Calculated properties

rocksalt ScN, same cell size and shape as HfN by SevenNet-l3i5 (machine-learned potential) (remark: without LO-TO splitting) -> highest-frequency Γ mode without LO–TO splitting 294 1/cm [measured: ScN (Fm-3m): highest zone-centre phonon 340.7 cm⁻¹ (film, spectroscopic ellipsometry)]
HfGeO4 [P-42_1m, tetragonal] by MACE-MPA-0 (machine-learned potential) (remark: without LO-TO splitting) -> highest-frequency Γ mode without LO–TO splitting 780 1/cm
ordered MgSn0.5Si0.5N2 [I-4, tetragonal], +1.6% axial strain in the [001] direction by r²SCAN (remark: without LO-TO splitting) -> highest-frequency Γ mode without LO–TO splitting 784 1/cm
1T-HfS2 [P-3m1, trigonal], [1-100], [11-20] shear strain component = +3.38% by optB88-vdW (remark: without LO-TO splitting) -> highest-frequency Γ mode without LO–TO splitting 327 1/cm [measured: unstrained HfS2 (P-3m1): highest zone-centre phonon 338 cm⁻¹ (Raman at room temperature)]
ZrS2, two-dimensional crystal, in-plane strain: +1.5%, biaxial by GFN1-xTB (tight binding) (remark: without LO-TO splitting) -> highest-frequency Γ mode without LO–TO splitting 271 1/cm
Sr2ZrTaO6 [P4/mmm, tetragonal] by SevenNet-0 (machine-learned potential) (remark: without LO-TO splitting) -> highest-frequency Γ mode without LO–TO splitting 644 1/cm
LuGaAl2O6 [R3, rhombohedral] by MACE-MPA-0+D3(BJ) (machine-learned potential) (remark: without LO-TO splitting) -> highest-frequency Γ mode without LO–TO splitting 699 1/cm
Bi2Te2Se, two-dimensional crystal, in-plane strain: -0.8%, biaxial by PET-MAD-S 1.6 (machine-learned potential) (remark: without LO-TO splitting) -> highest-frequency Γ mode without LO–TO splitting 173 1/cm